Calculated properties

* orthorhombic Pd4 Sc5 Si6 in Immm, orthorhombic: r2SCAN+rVV10 magnetic moment per atom 0.0 μB/atom
* monoclinic Ga1 La1 Te2 in P2_1/m, monoclinic: HSE06 calculated E_g (direct) 1.57 eV, calculated E_g (with SOC) 1.44 eV, theoretical density 6.51 g/cm³, signed distance to the hull of all other phases (positive above) 22 meV/atom
* tetragonal Ag7 Cu2 in I4/mmm, tetragonal: r2SCAN magnetic moment per atom 0.0 μB/atom
* tetragonal As2 Ba1 Cu2 in I4/mmm, tetragonal: r2SCAN formation enthalpy -0.6 eV per atom
* Er4GaTe3 in Cmmm: r2SCAN, for the best-conducting or the mean polarisation (remark: above a zero of ε1 at 0.80 eV that is too damped to count) first plasmon energy E_p (best-conducting or mean polarisation) 15.96 eV
* rhombohedral Fe1 O6 Y3 in R-3, rhombohedral: r2SCAN+U formation enthalpy -3.4 eV per atom
* orthorhombic As1 Na1 in P2_12_12_1, orthorhombic: r2SCAN's bands fitted to HSE06's (with spin-orbit coupling) bandgap of the input band structure (HSE06 with SOC) 1.13 eV
* FePtSbO6 in P-31c: Boltzmann equation in r2SCAN+U (remark: without scattering by spins) lattice thermal conductivity anisotropy κ_max/κ_min at 300 K (r2SCAN+U, BTE) 1.53, r2SCAN+U BTE phonon thermal conductivity κ_ph in the direction of poorest heat conduction at 300 K 10.10 W/m-K, average κ_lat (r2SCAN+U, 300 K) 13.6 W/m-K
* triclinic Au2 F8 Ge1 in P-1, triclinic: r2SCAN+rVV10 κ_lat along the a axis at 300 K from the phonon Boltzmann equation in r2SCAN 3.14 W/m-K, b-axis lattice thermal conductivity at 300 K from the Boltzmann transport equation with r2SCAN 1.61 W/m-K, lattice thermal conductivity along [001] at 300 K obtained by solving the BTE with r2SCAN force constants 2.36 W/m-K, phonon mean-free-path at a normalised accumulated thermal conductivity of 0.5 at 300 K (Peierls–Boltzmann equation, r²SCAN) 10.7 nm, isotopically pure average lattice thermal conductivity at 300 K (r2SCAN, BTE) 2.42 W/m-K, four-phonon contribution to the total scattering rate of heat-carrying phonons at 300 K (BTE, r2SCAN) 22.6 %
* tetragonal Se1 Ta3 in P4/nmm, tetragonal, wavelength: 633, thickness: 10: r2SCAN, for the best-conducting or the mean polarisation (remark: above a zero of ε1 at 2.45 eV that is too damped to count) first plasmon energy E_p (best-conducting or mean polarisation) 22.03 eV
* rhombohedral Mn1 O3 Zr1 in R3c, rhombohedral: r2SCANh maximum local magnetic moment 4.15 μ_B, μ_0M 0.00 T, energy gain of the FM state over the most stable alternative spin configuration -34 meV per magnetic atom
* orthorhombic Ba1 Ga1 La1 O4 in P2_12_12_1, orthorhombic: DD-RSH-CAM with spin-orbit coupling calculated lowest direct band-to-band transition energy minus band gap in DD-RSH-CAM 0.01 eV
* wurtzite zinc telluride in P6_3mc, hexagonal: DD-r2SCANH with spin-orbit coupling calculated bandgap 2.3 eV [experiment: ZnTe (P63mc): band gap = 2.3 eV (nanostructure, micro-photoluminescence of single nanowires at room temperature)]
* MnCu8 in I4/mmm: r2SCAN ratio of the second-largest to the largest principal plasma energy 0.86, flat-surface absorptance averaged over the solar spectrum 25 %, daylight transmittance at a film thickness of 10 nm 30 %, −Re(ε)/Im(ε) at a wavelength of 250 nm 0.081, R(250 nm) 39 %, 250 nm reflectivity contrast between light polarizations 1 points
* monoclinic Al2 Se1 Te2 in Cc, monoclinic: r2SCAN+rVV10 formation enthalpy -0.7 eV per atom
* MgNiSiO4 olivine: r2SCAN+U min. optical phonon freq. (Γ point) 111 1/cm